{"formula": "ordered Sn0.2Si0.8", "sg": "I-4m2, no. 119", "case": "+2% biaxial strain in the (001) plane", "xc": "r²SCAN", "volume [Å³/atom]": 23.3}
{"formula": "PbSrPBr", "sg": "R3m, no. 160", "xc": "rev-vdW-DF2", "volume [Å³/atom]": 30.9}
{"formula": "Sr2Pt6Si", "sg": "C2/m, no. 12", "case": "+1.5% uniaxial strain along [100]", "xc": "r²SCAN", "volume [Å³/atom]": 18.7}
{"formula": "ordered Sn2Ge0.5Si0.5C", "sg": "Pm, no. 6", "case": "at 8 GPa", "xc": "GGA-PBEsol", "volume [Å³/atom]": 19.8}
{"formula": "Cu2HgSnSe2Te2", "sg": "P1", "case": "P1 order with 67% unlike pairs", "xc": "PET-OMAD-S (machine-learned potential)", "volume [Å³/atom]": 26.7}
{"formula": "TiCr2AlC2 (chromium titanium aluminum carbide)", "sg": "P63/mmc, no. 194", "case": "+1% uniaxial strain along [0001]", "xc": "MACE-MPA-0 (machine-learned potential)", "volume [Å³/atom]": 10.8}
{"formula": "TiWO5", "sg": "Pmc21", "case": "+1.5% uniaxial strain along [100]", "xc": "PET-OMAD-S (machine-learned potential)", "volume [Å³/atom]": 16.0}
{"formula": "C18H10F2N2O4", "sg": "P-1, no. 2", "case": "at 3 GPa", "xc": "vdW-DF3-opt1", "volume [Å³/atom]": 8.6, "observed": "C18H10F2N2O4 (P-1) at ambient pressure: volume 10.92 Å³/atom (293 K, diffraction)"}
{"formula": "ordered Ga0.5Al0.375In0.125As0.75Sb0.25", "sg": "Cm, no. 8", "xc": "GGA-PBEsol", "volume [Å³/atom]": 25.0}
{"formula": "MnIr3Al2", "sg": "P-3m1", "case": "at 10 GPa", "xc": "r²SCAN", "volume [Å³/atom]": 13.2}
{"formula": "ordered Mo0.5W0.5O3", "sg": "P4mm, no. 99", "case": "-1% biaxial strain in the (001) plane", "xc": "PET-MAD-S 1.6 (machine-learned potential)", "volume [Å³/atom]": 14.0}
{"formula": "Sn3Ge12Pb", "sg": "P3m1", "case": "-1% uniaxial strain along [11-20]", "xc": "GGA-PBEsol", "volume [Å³/atom]": 25.9}
{"formula": "Zr2MnAg", "sg": "P4/mmm, no. 123", "case": "at 7.5 GPa", "xc": "GGA-PBEsol", "volume [Å³/atom]": 16.7}
{"formula": "C4H5N3O2", "sg": "P1", "case": "at 4 GPa", "xc": "rVV10", "remark": "doubtful: it relaxed to a cell whose proportions differ from the given one's by over 8%", "volume [Å³/atom]": 8.0, "observed": "C4H5N3O2 (P1) at ambient pressure: volume 9.69 Å³/atom (105 K, diffraction)"}
{"formula": "Sr4SbPBr2", "sg": "P21/m, no. 11", "xc": "r²SCAN", "volume [Å³/atom]": 34.8}
{"formula": "In7P4As3", "sg": "R3m, no. 160", "case": "R3m order with 29% unlike pairs", "xc": "GGA-PBEsol", "volume [Å³/atom]": 26.6}